{"formula": "Mg₂SiO₄", "sg": "Cmc2₁", "case": "pressurized to 15 GPa", "xc": "r²SCAN", "static dielectric constant": 11.7, "observed": "Mg2SiO4 (forsterite, orthorhombic, Pnma) at ambient pressure: static permittivity = 6.2"}
{"formula": "Ga₅MgO₈", "sg": "F4̄3m", "xc": "MACE-MPA-0 (machine-learned potential)", "longitudinal speed of sound in a polycrystal [km/s]": 6.495, "transverse speed of sound in a polycrystal [km/s]": 3.494, "elastic Debye temperature [K]": 523.8}
{"formula": "BiLu₂SbO₆", "sg": "R3", "xc": "HSE", "theoretical band gap [eV]": 4.43}
{"formula": "Cu₂Ta", "sg": "P6/mmm", "xc": "MACE-MPA-0 (machine-learned potential)", "remark": "without LO-TO splitting", "highest zone-center phonon [cm-1]": 230}
{"formula": "Ti3WNi2", "sg": "P4/mmm", "case": "on the lattice of Ti3WIr2", "xc": "LDA", "density of states within about 0.2 eV of the Fermi level [states/eV per atom]": 1.237}
{"formula": "Mo₅Nb₃", "sg": "P4mm", "xc": "AM05", "remark": "doubtful", "density of states within about 0.2 eV of the Fermi level [states/eV per atom]": 0.544}
{"formula": "TiMgTeO₆", "sg": "P312", "xc": "HSE", "theoretical smallest direct gap [eV]": 4.126}
{"formula": "VTaN", "sg": "P3̄m1", "xc": "r²SCAN", "formation energy [eV/atom]": -0.92}
{"formula": "ScYCS", "sg": "P3̄m1", "xc": "PET-MAD-S 1.6 (machine-learned potential)", "lowest optical phonon at the zone centre (negative if imaginary) [cm⁻¹]": 86.68}
{"formula": "monoclinic HfO₂", "case": "+2% biaxial strain parallel to (010)", "xc": "r²SCAN", "remark": "without LO-TO splitting", "highest zone-center phonon [cm-1]": 772, "observed": "unstrained HfO2 (P21/c): highest zone-centre phonon = 773 cm⁻¹ (Raman scattering)"}
{"formula": "NaLiCdSnS3Se", "sg": "P1", "xc": "WC", "electron effective mass [m_e]": 0.22}
{"formula": "Al₂InScN₄", "sg": "I4̄", "xc": "MS1", "theoretical band gap [eV]": 2.74}
{"formula": "AuRbCsF₆", "sg": "Cm", "case": "+2% biaxial strain parallel to (010)", "xc": "GGA-PBEsol", "remark": "doubtful: the average over energy may be far from the value at the Fermi level itself, and can even change the other way", "density of states within about 0.2 eV of the Fermi level [states/eV per atom]": 0.595}
{"formula": "MnCrV₄", "sg": "P4/mmm", "xc": "HSEsol", "volume [Å³/atom]": 11.8}
{"formula": "ReSTe", "sg": "F4̄3m", "xc": "LAK", "formation energy [eV/atom]": -0.41}
{"formula": "AlIn₃P₃As", "sg": "Amm2", "xc": "r²SCAN", "formation energy [eV/atom]": -0.45}
{"formula": "ferroelectric LiNbO3", "sg": "R3c", "xc": "r²SCAN", "lattice constant a [Å]": 5.137, "lattice constant c [Å]": 13.88, "density [g/cm³]": 4.642, "mean distance to the nearest neighbour [Å]": 1.913, "shortest distance from Nb to its first shell of neighbours [Å]": 1.879, "longest distance from Nb to its first shell of neighbours [Å]": 2.136, "observed": "a = 5.148 Å (trigonal, single crystal), density = 4.64 g/cm³ (trigonal 3m, single crystal)"}
{"formula": "SiC", "sg": "I2₁2₁2₁", "case": "pressurized to 10 GPa", "xc": "SevenNet-l3i5+D3(BJ) (machine-learned potential)", "remark": "doubtful: it relaxed to a cell whose proportions differ from the given one's by over 8%", "volume [Å³/atom]": 10.3, "observed": "SiC (R3m) at ambient pressure: volume = 10.35 Å³/atom (diffraction)"}
{"formula": "GaAlAs2", "sg": "Cm", "xc": "GGA-PBEsol", "remark": "doubtful", "static dielectric constant": 13.2}
{"formula": "CdSbAs", "sg": "R3m", "xc": "r²SCAN", "volume [Å³/atom]": 25.2}
{"formula": "Cu₂Nb", "sg": "P6/mmm", "case": "constrained to the NbAu₂ lattice", "xc": "AM05+SOC", "density of states within about 0.2 eV of the Fermi level [states/eV per atom]": 0.419, "mean Fermi velocity [10⁵ m/s]": 3.884}
{"formula": "CaSn2Sb", "sg": "P4/mmm", "xc": "MACE-MPA-0 (machine-learned potential)", "remark": "without LO-TO splitting", "highest zone-center phonon [cm-1]": 150}
{"formula": "ZnBa₂SeO₆", "sg": "Fm3̄m", "xc": "PET-OMat-S (machine-learned potential)", "bulk modulus [GPa]": 119}
{"formula": "ZnBe₂MgSe₃S", "sg": "Cm", "xc": "r²SCAN", "mean electronic relative permittivity": 5.286, "long-wavelength refractive index (mean over directions)": 2.299}